Computed values

crystal, symmetry, case, experiment, functional, remark, result
Nb2S3Se, P3m1, -, -, GFN1-xTB (tight binding), -, V/N 17 A^3/atom
In2PbP2, "Cmcm, #63", -, -, PET-OMat-S (machine-learned potential), -, V/N 26 A^3/atom
wurtzite CdTe, P63mc, -, "CdTe (P63mc): band gap = 1.47 eV (film, UV-Vis absorption)", HSE03, -, theoretical band-gap energy 1.4 eV
AgLiBi2O6, "R3, #146", -, -, DFT (PBEsol), -, formation energy from the elements -1.0 eV per atom
Ba2TiPbO6, Amm2, -1.5% uniaxial strain along [100], -, MACE-MPA-0+D3(BJ) (machine-learned potential), -, V/N 15 A^3/atom
ordered Ge0.5Si0.5O2, "Cmmm, #65", -, -, RPBE, -, theoretical minimum vertical band gap 3.144 eV
ordered In0.5Ga0.5P0.5Sb0.5, "P3m1, #156", +1.2% biaxial strain in the (0001) plane, -, DFT-LDA, -, strain-induced change in total energy 3.258 meV per atom; mean biaxial stress (tension positive) 1.623 GPa
Cd3MgZn2O6, "P31m, #157", "+1% uniaxial strain along [11-20], other dimensions held", -, DFT-LDA, -, theoretical minimum vertical band gap 0.266 eV
ScIn3O6, "Cm, #8", -, -, r2SCAN meta-GGA, doubtful: two programs disagree under PBEsol, hole effective mass mh* harmonically averaged over directions 2.072 m₀
beta-tin Si, -, -, "Si (Fd-3m): volume = 20.02 Å³/atom (300 K, diffraction)", GFN1-xTB (tight binding), -, V/N 17 A^3/atom
Eu2ZnP2, "Cmc21, #36", -, "a = 4.178, b = 15.925, c = 7.301 Å (200 K, diffraction, on the paper's own axes)", PBE+U, -, cell parameter a 4.184 Å; b lattice parameter 15.96 Å; c-axis lattice parameter 7.374 Å
ordered InP0.5Sb0.5, "P-4m2, #115", P-4m2 order with 33% unlike pairs, -, DFT (PBE), -, theoretical density 5.097 g/cm³; average nearest-neighbor distance 2.703 Å; cell parameter a 4.458 Å; c-axis lattice parameter 25.07 Å
tetragonal perovskite BaTiO3, -, +1.2% uniaxial strain along [001], -, SevenNet-0+D3(BJ) (machine-learned potential), -, strain-induced change in total energy 0.380 meV per atom; uniaxial stress σ (positive in tension) 0.737 GPa
NaFeO2, "C2/m, #12", +1% biaxial strain in the (001) plane, "unstrained NaFeO2 (R-3m): saturation moment per atom = 1.25 μB (in a saturating field, pulsed-field magnetization to 25 T)", r2SCAN meta-GGA, -, net spin moment 0.0 Bohr magnetons per atom
zincblende GaN, "F-43m, #216", +0.75% uniaxial strain along [001], "unstrained GaN (zincblende, F-43m): electron mass = 0.15 m_e (band edge)", DFT-LDA, -, electron effective mass 0.15 m₀
ordered Sc0.5Ga0.5N, "R-3m, #166", -, -, r2SCAN meta-GGA, -, hole effective mass mh* harmonically averaged over directions 0.631 m₀